DFT results

[DFT-PBEsol] W4Mo3 (C2/m): density of states within about 0.2 eV of the Fermi level = 0.525 states/eV per atom, shear modulus (Hill average) = 145.1 GPa, Young's modulus (Hill average) = 375.8 GPa, Poisson's ratio (Hill average) = 0.295, longitudinal speed of sound in a polycrystal = 5.649 km/s, transverse speed of sound in a polycrystal = 3.048 km/s
[DFT-PBEsol] NaNbRhIn (F-43m) (remark: doubtful): hole mass (harmonic mean over directions) = 0.348 m_e
[MS-PBEl] InNbTi2(110) surface (Fm-3m), 4.6 Å thick film (remark: doubtful: it includes the strain energy of another functional's geometry): surface energy = 1.8 J/m2
[hybrid DFT (HSE06)] SnNi2La2(100) surface (P4/mbm), 7.5 Å thick film (remark: doubtful: it includes the strain energy of another functional's geometry): surface energy = 1.1 J/m2
[DFT (LDA)] GaNiPdMn (I-4m2): density of states within about 0.2 eV of the Fermi level = 0.535 states/eV per atom, mean Fermi velocity = 3.779 10⁵ m/s, spin polarisation near the Fermi level = -16.78 %, largest spin moment on one atom = 3.372 μB
[hybrid DFT (HSE06)] MgSb2F8, neutral F vacancy (site 3 of 3) in a sheet, 33-atom cell (remark: doubtful): ionization energy = 5.3 eV
[r²SCAN+D4] Cu4AgCa2As3 (P-4m2), neutral antisite Cu on the As sublattice (CuAs) (4-fold site), supercell of 30 atoms: density of states within about 0.4 eV of the Fermi level = 0.279 states/eV per atom
[hybrid DFT (HSE06)] Ca3STe2(10-10) surface (P6_3/mmc), 7.3 Å thick film (remark: doubtful: the cells may differ in a second way, such as a distortion that only some of them made, so their differences needn't come from the stated change): calculated smallest direct gap = 1.247 eV
[HSE12s] Ca4La2As3O2 (I4/mmm): calculated band gap = 0.0 eV
[DFT (LDA)] Sn2Pb3SSe4(100) surface (I4/mmm), 6.4 Å thick film (remark: doubtful): work function = 4.3 eV
[DFT (LDA)] Ga6Te4SeS, neutral Te vacancy (site 4 of 4) in a sheet, 60-atom cell (remark: doubtful): electron affinity = 4.4 eV
[DFT-PBEsol] Bi2BaLi4(10-10) surface (R-3m), 5.6 Å thick film (remark: doubtful: the cells may differ in a second way, such as a distortion that only some of them made, so their differences needn't come from the stated change): surface energy = 0.6 J/m2
[N12] Fe2NpSi2(100) surface (I4/mmm), 7.8 Å thick film (remark: doubtful): density of states within about 0.2 eV of the Fermi level = 1.705 states/eV per atom, spin polarisation near the Fermi level = 70.78 %, largest spin moment on one atom = 3.700 μB
[DFT-PBEsol] ZnAuTi4C2 (P-6m2): density of states within about 0.4 eV of the Fermi level = 0.712 states/eV per atom
[PBEsol+D3(BJ)] CaC2N2S2 (C2/c): formation energy = -0.5 eV/atom
[DFT (r2SCAN)] RbC (Pnma), (010) surface, 7.0 Å film: calculated smallest direct gap = 2.574 eV
[DFT (LDA)] GaF3, (10-10) thin film, about 7 Å thick, with chlorine in place of the outermost fluorine: calculated band gap = 3.8 eV
[CAM-B3LYP] 3R beta-CuCNS (R3m), Se substituting for C, 25% Se (remark: doubtful): calculated widest gap near the Fermi level = 3.789 eV; vs observed: undoped CuCNS (beta, hexagonal (rhombohedral), R3m): band gap = 3.6 eV (powder, UV-visible absorption)
[HSE12s] HfKO3(110) surface (C2/c), 7.7 Å thick film: calculated smallest direct gap = 4.629 eV
[hybrid DFT (HSE06)] TiScO (P4/nmm) (remark: doubtful: it includes the strain energy of another functional's geometry): formation energy = -2.0 eV/atom
[r²SCAN+rVV10] Ag6GeSO8 (I4_1/amd), Ag-site Cd (CdAg) (4-fold site), sublattice concentration 1/12: calculated widest gap near the Fermi level = 0.500 eV, calculated gap between filled and empty levels = 0.000 eV
[hybrid DFT (HSE06)] IrCoCu2Al6 (P3m1): formation energy = -0.5 eV/atom
[hybrid DFT (HSE06)] GaFeMn2(110) surface (Fm-3m), 8.2 Å thick film: density of states within about 0.2 eV of the Fermi level = 0.298 states/eV per atom, spin polarisation near the Fermi level = -11.43 %, largest spin moment on one atom = 3.957 μB
[DFT (LDA)] Zr2MgN(11-20) surface (R3m), 9.8 Å thick film: density of states within about 0.2 eV of the Fermi level = 0.823 states/eV per atom
[vdW-DF-cx] In2AuCa(110) surface (Cmcm), 8.4 Å thick film: density of states within about 0.2 eV of the Fermi level = 0.457 states/eV per atom
[DFT (r2SCAN)] GeC (Cmc21): volume = 12 Å³/atom
[DFT-PBEsol] Ni2PdSi4 (R-3m), Si-site Ga (GaSi) (9-fold site), sublattice concentration 1/16: substitution energy = 0.0 eV
[MACE-MPA-0 (machine-learned potential)] Os3Ag3K3I2Cl16 (P1), dopants close together: interaction energy of the pair (negative for attraction) = 0.056 eV
[optB86b-vdW] TaKO3(10-11) surface (R-3), 13.6 Å thick film: ionization energy = 5.9 eV
[r²SCAN+D3(BJ)+SOC] MgCaBa (C2/m): density of states within about 0.4 eV of the Fermi level = 1.171 states/eV per atom
[r²SCAN+rVV10] Cu4Mn3Ge2 (P-62m): density of states within about 0.2 eV of the Fermi level = 0.270 states/eV per atom, spin polarisation near the Fermi level = -8.15 %, largest spin moment on one atom = 3.716 μB
[DFT (r2SCAN)] Ni5CoS8 (F-43m), S-site Se (SeS) (next to 4 Ni), x_Se = 6.25%: density of states within about 0.4 eV of the Fermi level = 0.543 states/eV per atom